First-principles data

[r²SCAN] Al1 Bi2 Ga2 N5 [#119]: cell volume per atom = 14 Å3/atom
[PET-OMAD-S (machine-learned potential)] ordered Sc0.8Ga0.2N [#166]: stiffness matrix element C44 = 98.43 GPa, Poisson's ratio νH in the Hill approximation = 0.243, longitudinal sound velocity vl (polycrystalline) = 8.470 km/s, vt (polycrystal) = 4.936 km/s, elastic-constant Debye temperature TD = 737.9 K
[PBE] ordered K0.5Li0.5NbO3 [#146]: cell volume per atom = 13 Å3/atom
[LDA] pyrite-type CdS2: formation enthalpy = -0.5 eV atom⁻¹
[LDA] Ga1 N4 Sb3 [#215]: cell volume per atom = 16 Å3/atom
[PBE+D3(BJ)] ordered MoS0.5SeTe0.5 [#156], (0001) in-plane biaxial strain of +1.6%: cell volume per atom = 21 Å3/atom
[PBE] Al4 Cu2 Ni1 Pt1 [#47]: a-axis lattice constant = 3.004 Å, cell parameter along the b axis = 5.927 Å, unit cell dimension c = 6.023 Å, theoretical density = 7.570 g/cm³, mean distance to the closest neighbouring atom = 2.569 Å, distance from aluminum to the closest atom in its first coordination shell = 2.546 Å
[LDA] Si4 Ta1 Ti3 [#47]: formation enthalpy = -0.6 eV atom⁻¹
[MS2] FeCl2, sheet: magnetization M = 1.3 μB/atom
[rev-vdW-DF2] YGa3 [Pm-3m]: computed energy gap = 0.0 eV
[PBE] Ca2 La1 Na1 O12 Ti4 [#111]: theoretical density = 4.469 g/cm³, mean distance to the closest neighbouring atom = 2.065 Å, a-axis lattice constant = 5.442 Å, unit cell dimension c = 7.849 Å, d_avg (Ca site to first-shell neighbours) = 2.887 Å
[PW91] CaH2 (calcium hydride) [#137], at 16 gigapascals (remark: doubtful: it includes the strain energy of another functional's geometry): H − H(P42/mnm) = -243.6 meV atom⁻¹
[PET-MAD-S 1.6 (machine-learned potential)] NiSi [Pmmn], +1.2% biaxial strain in the (100) plane: lowest q = 0 optical phonon frequency ν_opt (minus sign if imaginary) = 175.8 1/cm
[PBEsol] ordered Ga0.75Al0.25N [#6], (001) in-plane biaxial strain of -1%: computed energy gap = 2.5 eV; vs experiment: Ga0.75Al0.25N (alloy): optical gap 4.2 eV (film, nanostructure, 10 K, approximate absorption edge, waveguide layer in GaN quantum dot heterostructure, photoluminescence excitation)
[PBE] BaB6 [Pm-3m]: cell volume per atom = 11 Å3/atom; vs experiment: volume 11.11 Å³/atom (diffraction)
[PBEsol] Ca3 Se4 V1 [#221]: magnetization M = 0.0 μB/atom
[PET-MAD-S 1.6 (machine-learned potential)] InAl5P3As3 [Cm]: elastic-constant Debye temperature TD = 396.7 K
[PBE+D3(BJ)] Se4 Sn1 V1 [#164], (0001) in-plane biaxial strain of +2.25%: lattice strain Δd/d0 of the (0001) planes = -2.391 %
[SevenNet-0 (machine-learned potential)] K1 La1 O4 Ru1 [#107], (001) in-plane biaxial strain of +3%: E(ε) − E(0) = 10.24 meV atom⁻¹, mean in-plane stress σ∥ (positive = tensile) = 3.562 GPa
[PBE] Ca1 O6 Pb1 Ru2 [#121], cell parameters taken from SrPbRu2O6: DOS within ~0.2 eV of EF = 0.560 states/eV per atom, spin polarization near EF = -41.92 %, maximum local spin moment = 1.242 μB
[PBEsol] C1 Mo1 N5 Nb5 [#156], at 8 gigapascals: cell volume per atom = 10 Å3/atom
[SevenNet-0+D3(BJ) (machine-learned potential)] Al1 Cr2 O6 V1 [#146], (0001) in-plane biaxial strain of +2% (remark: not the ground state): cell volume per atom = 10 Å3/atom
[WC] RbAlO2 (rubidium aluminate) [#227]: cell volume per atom = 16 Å3/atom; vs experiment: volume 15.47 Å³/atom (diffraction)
[PET-OMAD-S (machine-learned potential)] HfMoN2 [P-6m2]: cell volume per atom = 11 Å3/atom
[LDA+SOC] rock-salt ScSe [Fm-3m]: DOS within ~0.2 eV of EF = 0.568 states/eV per atom, mean Fermi velocity ⟨vF⟩ = 6.811 10⁵ m/s
[PBE0] antifluorite rubidium oxide: computed minimum direct band gap = 4.393 eV
[PET-OMat-S (machine-learned potential)] B1 Li1 Se2 [#8], at 15 gigapascals: cell volume per atom = 15 Å3/atom
[rev-vdW-DF2] TaReSe4 [P-6m2]: formation enthalpy = -0.5 eV atom⁻¹
[r²SCAN] Hf2Nb2CN3 [R-3m]: computed energy gap = 0.0 eV
[optB88-vdW] Sb2Te3 (antimony telluride) [#166]: cell volume per atom = 34 Å3/atom; vs experiment: volume 31.24 Å³/atom (diffraction)
[SCAN] ordered Al0.5Sc0.25In0.25N [#10], uniaxial strain ∥ [001]: +1.6% (remark: doubtful): average electron effective mass = 0.58 m_e
[r²SCAN] Al1 C3 Ta1 Zr1 [#5]: DOS within ~0.4 eV of EF = 0.149 states/eV per atom